First-principles data

SiSe2 (I4/mcm, tetragonal)
functional: r²SCAN+rVV10
average volume per atom: 30.1 Å³/atom
measured: SiSe2 (Ibam): volume = 28.28 Å³/atom (diffraction)

Co12DyB6 (R-3m, rhombohedral)
functional: r²SCAN
average volume per atom: 9.7 Å³/atom

C16H8F4I2N4 (P-1)
functional: r²SCAN+rVV10
average volume per atom: 12.1 Å³/atom
measured: volume = 13.42 Å³/atom (100 K, diffraction)

UAc3Ce2N6 (C2/m, monoclinic)
functional: r²SCAN
average volume per atom: 17.9 Å³/atom

SnAu7Ca2 (P-4m2, tetragonal)
functional: r²SCAN
average volume per atom: 21.8 Å³/atom

Cs3Pu2Br9 (P-3m1)
functional: r²SCAN+rVV10
average volume per atom: 38.0 Å³/atom

EuBrCl (Pnma, orthorhombic)
functional: r²SCAN+rVV10
average volume per atom: 26.2 Å³/atom

Ag12TeO7 (R-3, rhombohedral)
functional: r²SCAN
average volume per atom: 14.7 Å³/atom

CuNi (C2/m, monoclinic)
functional: r²SCAN
average volume per atom: 10.9 Å³/atom

PtYbAs (P6_3/mmc, hexagonal)
functional: r²SCAN
average volume per atom: 20.5 Å³/atom

SnZn2Ir4Mg (P4/mmm, tetragonal)
functional: r²SCAN
average volume per atom: 14.6 Å³/atom

HfBa4P4 (P-43n, cubic)
functional: r²SCAN+rVV10
average volume per atom: 32.8 Å³/atom

PbHClF2 (P2_1/m, monoclinic)
functional: r²SCAN
average volume per atom: 15.5 Å³/atom

HfPu2Sr3As6 (C2/m, monoclinic)
functional: r²SCAN+rVV10
average volume per atom: 26.6 Å³/atom

NaCs2GeAs2 (Ibam, orthorhombic)
functional: r²SCAN+rVV10
average volume per atom: 31.4 Å³/atom

K2IBr (R-3m, rhombohedral)
functional: r²SCAN+rVV10
average volume per atom: 38.8 Å³/atom